How well do first-principles methods describe C2H8N6O2 (Pna21)?

Volume: calculated: r²SCAN+rVV10 8.18 Å³/atom | experiment: 8.52 Å³/atom (153 K, diffraction)